Simulation summary

Crystal & Symmetry & Method & Remark & Result & experiment \\
\hline
Sn3STe2 & Cm & DFT-r2SCAN & - & density 5.838 g/cc; average nearest-neighbor distance 2.874 angstrom; unit cell dimension a 7.914 angstrom; unit-cell edge length b 4.369 angstrom; lattice constant c 10.59 angstrom; interaxial angle β in the conventional cell 91.51 deg & - \\
wulfenite (PbMoO4) & I41/a & DFT-r2SCAN & without LO-TO splitting & highest-frequency Γ mode without LO–TO splitting 884 cm^-1 & highest zone-centre phonon = 876 cm⁻¹ (tetragonal wulfenite, powder, Raman spectroscopy) \\
Fe3Zr8Ge & P422 & r2SCAN+rVV10 & - & net magnetic moment μ 0.29 Bohr magnetons per atom & - \\
CdRb2Cl2Br2 & I4/mmm & DFT-HSE06 & - & bulk modulus B_0 18 GPa & - \\